Q: What does SOGGA give for Ge substituting for P (GeP) (site 3 of 10) in BaSi$_7$P$_{10}$ in P1, triclinic (on 1 of 20 sublattice sites) (remark: doubtful: it includes the strain energy of another functional's geometry)?
A: The ΔE$_{sub}$ is 1.4 eV.

Task: estimate the PET-OMAD-S (machine-learned potential) result for As substituting for N (AsN) in cubic antiperovskite PdCu$_3$N (on 1 of 7 sublattice sites).
Answer: ΔE$_{sub}$ 1.0 eV

Task: estimate the PET-OMAD-S (machine-learned potential) result for La$_4$AsPTe$_2$ in Pmm2, orthorhombic.
Answer: Voigt–Reuss–Hill shear modulus 24.37 GPa, Young's modulus (Voigt–Reuss–Hill average) 64.66 GPa, highest Gamma-point phonon wavenumber of the calculated cell 239.5 cm⁻¹, energy relative to the composition-weighted average of La$_2$AsTe and La$_2$PTe in their Pmmn forms 0.715 meV/atom, ν$_{VRH}$ 0.327 and polycrystalline P-wave velocity 3.885 km s⁻¹

Task: estimate the vdW-DF3-opt1 result for Se substituting for N in Hf6N2O in P-31m (1 in 6).
Answer: N(E) within ~0.4 eV of E$_F$ 0.620 states/eV per atom

Task: estimate the MACE-MPA-0 (machine-learned potential) result for BaPt$_2$Sb$_2$ in C2/m, monoclinic.
Answer: frequency of the lowest Γ-point optical mode (negative values denote imaginary frequencies) -42.57 cm⁻¹

In the lab, undoped Pb4SnSe4Te (alloy, Fm-3m) shows a band gap of 0.14 eV (300 K, handbook value).
Task: estimate the r²SCAN result for a neutral Se-on-Pb antisite (SePb) (site 3 of 4) in Pb$_4$SnSe$_4$Te in Cm, monoclinic (simulation box of 30 atoms).
Answer: calculated widest band gap in the vicinity of the Fermi level 0.355 eV and calculated E$_{LUMO}$ − E$_{HOMO}$ 0.000 eV

Task: estimate the r²SCAN result for Cd substituting for Au (CdAu) in ZrAuGe$_2$ in C2/m, monoclinic (on 1 of 8 sublattice sites).
Answer: lattice constant a 5.516 angstrom, b-axis lattice constant 5.517 angstrom, c 9.961 angstrom, average distance from the dopant site to its 8 nearest neighbors 2.787 angstrom and atomic volume change ΔΩ/Ω$_0$ 0.505 %

Q: What does MACE-MPA-0 (machine-learned potential) give for a Sc$_2$Cu$_2$In(1 0 1) slab in P4/mbm, tetragonal (t$_{film}$ = 12.3 Å) (remark: doubtful: the cells may differ in a second way, such as a distortion that only some of them made, so their differences needn't come from the stated change)?
A: The specific surface energy is 1.3 J m-2.

Task: estimate the r2SCAN+rVV10 result for Sn substituting for In (site 1 of 7) in In7As2Sb5 in P1 (1 in 14) (remark: doubtful: it includes the strain energy of another functional's geometry).
Answer: ΔE$_{sub}$ 0.8 eV

Q: What does PBEsol give for Mn substituting for Ni (MnNi) in ScNi$_4$Ga in F$\bar{4}$3m, cubic (on 1 of 16 sublattice sites)?
A: The N(E) within ~0.4 eV of E$_F$ is 0.753 states/eV per atom, the spin polarization ratio near the Fermi energy is -1.23 %, the net spin magnetic moment per cell is 3.193 μB and the maximum spin magnetic moment on a single atom is 2.537 μB.

Q: What does r2SCAN+SOC give for a neutral missing Nb atom (VNb) in TaNbSn in I4mm, tetragonal (simulation box of 27 atoms)?
A: The N(E) within ~0.4 eV of E$_F$ is 0.508 states/eV per atom.

Q: What does HSE06 give for Au substituting for Ag (AuAg) (site 2 of 4) in Ag$_4$HgGe$_2$S$_7$ in Cc, monoclinic (on 1 of 8 sublattice sites)?
A: The ΔE$_{sub}$ is 0.4 eV.

Q: What does r²SCAN give for an AgTlO$_2$(10$\bar{1}$0) slab in R$\bar{3}$m, rhombohedral (t$_{film}$ = 9.9 Å)?
A: The N(E) within ~0.2 eV of E$_F$ is 0.675 states/eV per atom.

Q: What does SevenNet-l3i5 (machine-learned potential) give for a neutral Te vacancy (8-fold site) in SrTe2 in Pnma (24-atom cell, Sr-rich)?
A: The formation energy E$_f$ is -1.3 eV.

Q: What does HSE06 give for the (010) surface of Hf3Rh2PdGaAl2 in Amm2 (12.4 Å film)?
A: The N(E) within ~0.2 eV of E$_F$ is 0.441 states/eV per atom.

Task: estimate the PBEsol result for O substituting for N (ON) in MnN in I4/mmm, tetragonal (on 1 of 16 sublattice sites).
Answer: N(E) within ~0.4 eV of E$_F$ 0.564 states/eV per atom, spin polarization ratio near the Fermi energy 1.96 %, net spin magnetic moment per cell 0.378 μB and maximum spin magnetic moment on a single atom 2.830 μB